{"compound": "neptunium(III) iodide", "space_group": "#176", "method": "r²SCAN", "remark": "not the ground state", "magnetic moment [μB per atom]": 1.00}
{"compound": "KMnO5Y2", "space_group": "#71", "method": "PBEsol", "formation energy per atom [eV per atom]": -2.75}
{"compound": "AgHg2InS3Se", "space_group": "#8", "method": "PET-MAD-S 1.6 (machine-learned potential)", "bulk modulus B_0 [GPa]": 47}
{"compound": "(010) CsInP2Zn surface", "space_group": "#12", "system": "8.3-Å-thick slab", "method": "r²SCAN", "γ_surf [J m-2]": 0.49}
{"compound": "Hg2STe2Zn", "space_group": "#119", "system": "Sb_S center, 1 out of 5", "method": "MS-B86bl", "remark": "doubtful", "total magnetic moment per cell [μB]": 0.374, "maximum spin magnetic moment on a single atom [μB]": 0.045}
{"compound": "Ba5Al6", "space_group": "P-6m2", "system": "Rb substituting for Ba (5-fold site), 1 in 15", "method": "PBEsol", "mean density of states in a window of roughly ±0.4 eV centred on E_F [states/eV per atom]": 0.659}
{"compound": "TaNiP", "space_group": "Pnma", "system": "(010) surface, 7.1 Å film", "method": "PBEsol", "E_vac − E_F [eV]": 4.58}
{"compound": "(010) AlCl5Y4 surface", "space_group": "#12", "system": "7.5-Å-thick slab", "method": "HSE06", "valence band maximum below the vacuum level [eV]": 2.90}
{"compound": "CuGaO3SSr2", "space_group": "#129", "system": "Sn_Ga center, 12.5% Sn substitution", "method": "PBEsol", "theoretical largest energy gap near the Fermi level [eV]": 0.396, "theoretical HOMO-LUMO energy gap ΔE_HL [eV]": 0.000, "measured": "undoped CuGaO3SSr2 (P4/nmm): band gap = 2.43 eV (powder, diffuse reflectance)"}
{"compound": "dizirconium silicide", "space_group": "#140", "system": "Ti_Si center, 1 out of 8", "method": "r²SCAN-L", "remark": "doubtful: it includes the strain energy of another functional's geometry", "energy of substitution [eV]": 3.18}
{"compound": "Fr2KCdF6", "space_group": "I4/m", "system": "Br substituting for F (site 1 of 2), 1 in 18", "method": "r²SCAN", "energy of substitution [eV]": 2.34}
{"compound": "Au2GaMgY4", "space_group": "#12", "method": "PBEsol", "theoretical energy gap [eV]": 0.00}
{"compound": "HfNiRuZn", "space_group": "#47", "system": "Ti_Hf center, 12.5% Ti substitution", "method": "r²SCAN", "cell length a [Å]": 3.360, "b [Å]": 4.056, "cell parameter along the c axis [Å]": 4.145, "mean distance between the dopant and its 12 nearest neighbours [Å]": 2.695, "change in cell volume per atom [%]": -1.091}
{"compound": "ordered ZrZnGa0.5Al0.5", "system": "(11-20) film, thickness of about 8 Å, with substitution of the outermost Al by Mg", "method": "MS0", "E_vac − E_F [eV]": 4.27}
{"compound": "CdO6TeTi", "space_group": "#149", "system": "neutral v_O center, 27-atom supercell, referenced to the pure elements", "method": "SevenNet-l3i5 (machine-learned potential)", "ΔE_f [eV]": 2.03}
{"compound": "(100) Cs4O4Rh surface", "space_group": "#87", "system": "8.6-Å-thick slab", "method": "r²SCAN+D3(BJ)", "remark": "not the ground state", "γ_surf [J m-2]": 0.48}
{"compound": "(100) BeCsF3 surface", "space_group": "#19", "system": "9.6-Å-thick slab", "method": "HSE06", "E_vac − E_CBM [eV]": 0.58}
{"compound": "IrMg4Zn", "space_group": "#87", "system": "Au_Ir center, 1 out of 10", "method": "r²SCAN+rVV10", "mean density of states in a window of roughly ±0.4 eV centred on E_F [states/eV per atom]": 0.391}
{"compound": "CsRbTe3", "space_group": "#36", "method": "PBEsol", "formation energy per atom [eV per atom]": -0.73}
{"compound": "Ca4Pt3", "space_group": "#166", "method": "r²SCAN", "mean density of states in a window of roughly ±0.2 eV centred on E_F [states/eV per atom]": 0.339}
{"compound": "B4HfTa", "space_group": "#191", "system": "neutral Hf_Ta center, simulation box of 54 atoms", "method": "HSE06", "mean density of states in a window of roughly ±0.4 eV centred on E_F [states/eV per atom]": 0.182}
{"compound": "Mo7V", "space_group": "#123", "system": "W_Mo center (site 2 of 4), 1 out of 28", "method": "r²SCAN", "energy of substitution [eV]": -0.02}
{"compound": "Co3Sn2", "space_group": "#166", "system": "neutral v_Sn center (6-fold site), simulation box of 30 atoms", "method": "r²SCAN", "mean density of states in a window of roughly ±0.4 eV centred on E_F [states/eV per atom]": 0.637, "spin polarisation in the vicinity of the Fermi level [%]": -34.50, "total magnetic moment per cell [μB]": 26.99, "maximum spin magnetic moment on a single atom [μB]": 1.621}
{"compound": "InAl3As3Sb", "space_group": "R3m", "system": "neutral In interstitial, 32-atom cell, from the pure elements", "method": "optB88-vdW", "remark": "doubtful: it includes the strain energy of another functional's geometry", "ΔE_f [eV]": 3.55}